Calculated properties

[PBEsol] orthorhombic LiMnO2, biaxially strained by +1% in the (010) plane: highest spin magnetic moment among all atomic sites = 3.387 Bohr magnetons, total energy per atom referenced to zero strain = 1.379 meV/atom, avg. in-plane stress (+ = tension) = 2.722 GPa; vs experiment: unstrained LiMnO2 (Pmmn): ordered moment = 3.69 μB (for Mn, 11 K, neutron powder diffraction)
[MACE-MPA-0 (machine-learned potential)] Co2PtNi (space group No. 65) (remark: without LO-TO splitting): maximum zone-center phonon frequency (no LO-TO splitting) = 250 cm⁻¹